Simulation summary

According to SevenNet-0 (machine-learned potential), cubic KTaO3 (space group Pm-3m) has a cell volume per atom of 13.1 Å³/atom. In the lab, it shows a volume of 12.69 Å³/atom (298 K, diffraction).
At the PET-OMAD-S (machine-learned potential) level, rhombohedral GaAlSe3 (space group R3c) shows a cell volume per atom of 20.8 Å³/atom.
According to DFT (PBEsol), monoclinic CuAgGa2Br8 (space group C2) (4.5 GPa) has a cell volume per atom of 24.4 Å³/atom.
At the hybrid DFT (HSE06) level, Fe5Ni (space group P4/mmm) (+3% uniaxial strain along [001]) (remark: not the ground state) shows a cell volume per atom of 12.5 Å³/atom.